Computed values

Within PET-MAD-S 1.6 (machine-learned potential), MoWNb2 (Fm-3m) (remark: without LO-TO splitting) is found to have a maximum zone-center phonon frequency (no LO-TO splitting) of 200 cm-1. In4GeP2S (I-42m) was studied in DFT (PBEsol), where its bulk modulus K equals 58 GPa. CrB-type nickel monoboride (+6.75% shear strain between [100] and [010]) was studied in r2SCAN meta-GGA, where its average nearest-neighbor distance ⟨dNN⟩ equals 1.933 angstrom, its d_min(B–first shell) equals 1.784 angstrom and its longest B–X distance (X = first-shell neighbor) equals 1.784 angstrom. Al8Ir2RhTi (P4/mmm) was studied in HSE06 hybrid DFT, where its computed bandgap equals 0.00 eV. h-Al2Ti was studied in DFT (PBEsol) (remark: without LO-TO splitting), where its maximum zone-center phonon frequency (no LO-TO splitting) equals 357 cm-1. Within r2SCAN meta-GGA, CuIn4 (Pm-3m) is found to have a theoretical density of 6.663 g cm⁻³, an average nearest-neighbor distance ⟨dNN⟩ of 2.745 angstrom, a lattice constant a of 5.070 angstrom and an average Cu-site bond length (6 nearest neighbors) of 2.535 angstrom. Within MACE-MPA-0 (machine-learned potential), PdTi5 (Cmmm) (+2% uniaxial strain along [100]) is found to have a frequency of the lowest Γ-point optical mode (negative values denote imaginary frequencies) of 49.38 cm-1. Sn2HfS4Se2 (P-3m1) was studied in HSE06 hybrid DFT, where its computed bandgap equals 1.53 eV. Within HISS, Cu2Cd2Ca3As4 (P-3m1) (-2.25% biaxial strain in the (11-20) plane) is found to have a V/N of 21.1 Å3/atom. Measurements on unstrained AlPS4 (P222) find a volume of 23.99 Å³/atom (diffraction). Within DFT (PBEsol), AlPS4 (I-4) (+1% biaxial strain in the (001) plane) is found to have a V/N of 22.1 Å3/atom. When VSi2 (P6422) is measured, the formation enthalpy is -112.4 kJ/mol (powder, high-temperature calorimetry). vanadium disilicide (Fddd) was studied in rSCAN (remark: doubtful: it includes the strain energy of another functional's geometry), where its formation energy equals -0.42 eV atom⁻¹. Within PBEsol+D3, ZnCdRb2F6 (Fm-3m) is found to have a computed bandgap of 3.23 eV. AlCuNiMo (F-43m) (on the lattice of TiNiCuAl) was studied in DFT (PBEsol), where its N(E) within ~0.2 eV of EF equals 1.164 states/eV per atom, its mean Fermi speed equals 2.162 10⁵ m/s, its spin polarization ratio near the Fermi energy equals 24.34 % and its highest spin magnetic moment among all atomic sites equals 0.493 μ_B. Cd2PbTe3 (Imm2) was studied in DD-RSH-CAM, where its computed bandgap equals 1.99 eV. Within PET-OMAD-S (machine-learned potential), NbCaNO2 (P4mm) is found to have a C44 of 41.77 GPa, an isotropic Poisson ratio (VRH) of 0.306, a longitudinal wave velocity of the polycrystalline aggregate of 6.095 km s⁻¹, an isotropic aggregate VS of 3.219 km s⁻¹ and a θD from elastic constants of 450.7 K. Within r2SCAN meta-GGA, MgPb3S4 (Amm2) (remark: doubtful) is found to have an average high-frequency dielectric constant of 9.388 and an isotropically averaged refractive index n(λ → ∞) of 3.064. Within DFT (PBEsol), Al2W2NbTi3 (I4mm) is found to have a V/N of 16.0 Å3/atom. Within DFT-LDA, In4NAs2Bi (R3m) is found to have a V/N of 26.2 Å3/atom. Within AM05, Ag2NbZr3 (P4/mmm) is found to have a N(E) within ~0.2 eV of EF of 1.094 states/eV per atom. SiGe (P63mc) (+1% biaxial strain in the (10-10) plane, other dimensions held) was studied in Tersoff (force field), where its frequency of the lowest Γ-point optical mode (negative values denote imaginary frequencies) equals 86.70 cm-1. MnFeF6 (R-3) was studied in PET-OMat-S (machine-learned potential) (remark: not the ground state), where its V/N equals 13.5 Å3/atom. When Au2Nb3 (I4/mmm) is measured, the volume is 17.34 Å³/atom (diffraction). Au2Nb3 (I4/mmm) was studied in mBEEF, where its V/N equals 17.2 Å3/atom. NiLa2Sb (Amm2) was studied in r2SCAN meta-GGA (remark: without LO-TO splitting), where its maximum zone-center phonon frequency (no LO-TO splitting) equals 157 cm-1. Within PET-MAD-S 1.6+D3(BJ) (machine-learned potential), LuYNaF7 (Amm2) is found to have a V/N of 16.1 Å3/atom.